## gamma′-Ni3Al (Pm-3m)
r2SCAN meta-GGA results
volume: 11.0 Å3/atom

## orthorhombic CuNi2Pd2 (#63)
SevenNet-0 (machine-learned potential) results
volume: 12.9 Å3/atom

## Sr2PbO2S2 (C2/m)
r2SCAN meta-GGA results
volume: 21.0 Å3/atom

## rhombohedral O6ScY3 (#146), -0.8% strain applied along the [0001] axis
DFT (PBEsol) results
volume: 13.4 Å3/atom

## Sr2CN2H2 (P-3m1)
rSCAN results
volume: 16.9 Å3/atom

## orthorhombic Ir2MgNiZn2Zr3 (#38)
r2SCAN meta-GGA results
volume: 17.0 Å3/atom

## trigonal Al2Ca2Te5 (#164), +1.6% (0001) biaxial strain
PET-OMAD-S+D3(BJ) (machine-learned potential) results
volume: 31.0 Å3/atom

## HfPtVS6 (P312)
rev-vdW-DF2 results
volume: 19.6 Å3/atom

## C16H8F6O6S2 (P-1)
HSE06+D3 results
volume: 11.3 Å3/atom
experiment: volume 11.34 Å³/atom (100 K, diffraction)

## rhombohedral CO3Sr (#155)
CHGNet 0.3.0 (machine-learned potential) results
volume: 15.0 Å3/atom
experiment: CO3Sr (Pnma): volume 12.84 Å³/atom (diffraction)

## monoclinic HfO6PtSr2 (#12), pressurized to 5 GPa
HSE06 hybrid DFT results
volume: 12.5 Å3/atom

## monoclinic Mg2SeTe (#8), P3m1 ordering
r2SCAN meta-GGA results
volume: 29.8 Å3/atom

## rhombohedral S2Se2Sn7Te3 (#166), -1.2% (0001) biaxial strain
DFT (PBEsol) results
volume: 27.1 Å3/atom

## hexagonal CoY (#194)
HSE06 hybrid DFT results
volume: 21.9 Å3/atom

## orthorhombic CoNiRuSi6 (#44), pressurized to 3 GPa
MACE-MPA-0 (machine-learned potential) results
volume: 13.6 Å3/atom

## monoclinic Pb3Se4Sn (#12), pressurized to 2 GPa
MACE-MPA-0 (machine-learned potential) results
volume: 28.4 Å3/atom

## trigonal Al3Ga5S3Se5 (#156)
rev-vdW-DF2 results
volume: 23.8 Å3/atom

## rhombohedral LiPo2Y (#166)
r2SCANh results
volume: 30.8 Å3/atom

## rhombohedral Ir2Ta3Ti3 (#155)
HSE06 hybrid DFT results
volume: 16.1 Å3/atom

## FePt3 (I4/mmm), -0.75% biaxial strain in the (001) plane
PET-OMat-S (machine-learned potential) results
volume: 14.8 Å3/atom
experiment: unstrained FePt3 (Pm-3m): volume 14.42 Å³/atom (diffraction)

## orthorhombic Ag2Mg3SnZr2 (#69)
r2SCAN meta-GGA results
volume: 20.4 Å3/atom

## hexagonal AsKSn (#186)
PET-MAD-S 1.6 (machine-learned potential) results
volume: 31.4 Å3/atom
experiment: volume 31.21 Å³/atom (diffraction)

## orthorhombic Ag3Al10Cu2Pt (#38)
r2SCAN meta-GGA results
volume: 15.3 Å3/atom

## tetragonal FeLaSi (#129), +3% (100) biaxial strain
r2SCAN+SOC results
volume: 21.0 Å3/atom